Calculated properties

Within r²SCAN, against HSE06's band edges, an interstitial Se atom in ErVO4 (erbium orthovanadate) [I4_1/a, no. 88] (remark: 4f levels left out) is found to have a position of the defect's donor level below E_CBM of 1.51 eV, an acceptor ionisation energy (EA − EV) of 3.25 eV and a distance of the deepest charge transition level from the closer band edge of 1.89 eV. Within r²SCAN+rVV10, a (01-12) slab of bismuth scandium sulfide (BiScS3) [R3c, no. 161] is found to have a surface formation energy of 0.5 J/m². Within r2SCAN, barium gold oxide (Ba5Au2O8) [I4/mmm, no. 139] is found to have an E_form of -2.1 eV per atom. A (0001) slab of zirconium palladium phosphide (ZrPd2P2) [P-3m1, no. 164] was studied in r2SCAN, where its WF equals 4.7 eV. titanium zinc antimonide (Ti6ZnSb) [P-6m2, no. 187] was studied in PBEsol, where its B0 equals 126 GPa. LaCuOTe (lanthanum copper oxytelluride) [P4/nmm, no. 129] was studied in HSE06, where its theoretical smallest direct gap equals 2.29 eV, its bandgap calculated with spin–orbit coupling (SOC) equals 2.06 eV, its density equals 6.99 g/cm^3 and its decomposition energy (negative if stable) equals -20 meV per atom. In experiments on it, the band gap is 2.3 eV (ZrCuSiAs type, direct). An interstitial Cu atom in Cd3Zn2TeSe4 [Imm2, no. 44] was studied in r2SCAN (remark: may include the filling of a band), where its interstitial copper binding energy equals -1.99 eV. manganese iron germanide (MnFe4Ge) [Cmmm, no. 65] was studied in r2SCAN, where its average energy of a set of vacancies equals 1.04 eV. Within r2SCAN, a dilute Al solute in C49 HfSi2 [Cmcm] is found to have an Al solution energy E_sol of -0.15 eV, an enthalpy of solution of Al at saturation of -0.15 eV and a change in supercell volume due to one Al atom of 2.2 Å^3. strontium protactinium iridium fluoride (Sr8Pa3IrF44) [P1, no. 1] (spin-unpolarized) was studied in r2SCAN, where its E_form equals -3.3 eV per atom. Within r²SCAN+rVV10, alpha-CuV2O6 [P-1] is found to have a highest magnetic moment on any atom of 0.65 μB, a magnetization of 0.00 T and an energy by which FM order is favored over the best competing order of -10 meV per magnetic atom. Experimentally, it has an ordered moment of 0.7 μB (triclinic, for Cu, 0 K, powder neutron diffraction with NMR extrapolation). Within r²SCAN+rVV10, copper mercury indium sulfide (CuHg2InS4) [Pmn2_1, no. 31] is found to have an E_form of -0.4 eV per atom. Within RPBE, a (111)-oriented face-centered cubic iridium surface (remark: on (111)) is found to have a RPBE activation energy for CO2 dissociation from the gas phase of 1.227 eV, a RPBE dissociative adsorption energy of CO2 (adjacent fragments) of -0.11 eV and an ETS for CO2 dissociation in RPBE of 1.23 eV. A (11-22) slab of La5Pb3 intermetallic [P6_3/mcm, no. 193] was studied in r²SCAN+rVV10, where its WF equals 3.1 eV. Ti4CN [Imma, no. 74] was studied in r2SCAN, where its density equals 4.69 g/cm^3, its decomposition energy (negative if stable) equals 37 meV per atom, its cohesive energy per atom equals 6.26 eV per atom and its Fermi-level density of states equals 0.49 per eV per atom. Within r2SCAN, molybdenum manganese boride (MoMnB2) [Amm2, no. 38] is found to have an elongation of the Wulff polyhedron of 1.02, a flatness of the crystal's equilibrium form of 1, a fractional area of the dominant set of symmetry-equivalent faces on the Wulff polyhedron of 50 %, a Wulff-shape surface energy Σγ_hkl A_hkl/ΣA_hkl of 2.82 J/m², a formation energy ΔEf for a 5 nm crystallite of -0.272 eV per atom and a sphericity of the Wulff shape of 0.93. Within r²SCAN+rVV10, a (121)-oriented Ga4SnSb2Te surface [I-4, no. 82] is found to have a surface formation energy of 0.7 J/m². Within r2SCAN, a (01-1)-oriented Ca5Ge3O11 surface [P-1, no. 2] is found to have a surface formation energy of 0.8 J/m². The (2-1-12) surface of SrSnTeO6 [P312] was studied in r2SCAN, where its surface formation energy equals 1.1 J/m². Within r2SCAN, a (11-1) slab of bismuth scandium aluminum nitride (BiSc12Al11N24) [Pm, no. 6] is found to have a surface formation energy of 1.6 J/m². Within r²SCAN+rVV10, MgTe [F-43m] is found to have a γ_(001) for the most stable termination of 0.648 J/m². Within r²SCAN, against HSE06's band edges, an interstitial Fe atom in gallium aluminum oxide (Ga7AlO12) [P-1, no. 2] is found to have a position of the defect's donor level below E_CBM of 0.03 eV and a distance of the deepest charge transition level from the closer band edge of 1.98 eV. Within r2SCAN, a (11-1) slab of sodium mercury germanide (NaHgGe) [P2_1/c, no. 14] is found to have a WF of 3.6 eV. Within r²SCAN+rVV10, a (012) slab of potassium copper chloride (K2CuCl5) [Pnma, no. 62] is found to have a surface formation energy of 0.3 J/m². A (11-21) slab of scandium zinc telluride (Sc6ZnTe2) [P-62m, no. 189] was studied in r²SCAN+rVV10, where its surface formation energy equals 1.3 J/m². Within HSE06, TiAs2O7 [C2/c] is found to have a theoretical smallest direct gap of 4.85 eV. Within r2SCAN, a (11-20)-oriented delta-Ni2Al3 surface (spin-unpolarized) is found to have a WF of 4.8 eV. Within HSE06 with spin-orbit coupling, Ag2Ga2Se3S [C2] is found to have a HSE06 direct–fundamental gap difference including SOC of 0.00 eV and a decrease in the HSE06 bandgap on including SOC of 0.04 eV. Within the study of a defect in HSE06 (with r²SCAN's lattice and size correction), an interstitial Zn atom in In2Si2O7 (indium disilicate) [C2/m, no. 12] is found to have a HSE06 donor ionization energy of 0.74 eV and a deepest defect level from the nearest band edge (HSE06) of 0.74 eV. yttrium copper antimonide (Y12Cu5Sb) [Immm, no. 71] was studied in PBEsol, where its density equals 5.61 g/cm^3, its decomposition energy (negative if stable) equals 33 meV per atom and its Fermi-level density of states equals 0.85 per eV per atom. spinel cobalt orthogermanate was studied in r²SCAN+U (remark: the magnetic order is undecided), where its highest magnetic moment on any atom equals 2.62 μB, its magnetization equals 0.97 T and its energy by which FM order is favored over the best competing order equals 0.0 meV per magnetic atom. When it is measured, the ordered moment is 3 μB (spinel, slightly tetragonal below the Neel temperature, for Co). Within r2SCAN, Zr2ZnAl3 intermetallic [Cmmm, no. 65] is found to have a net magnetization of 0.0 μ_B/atom.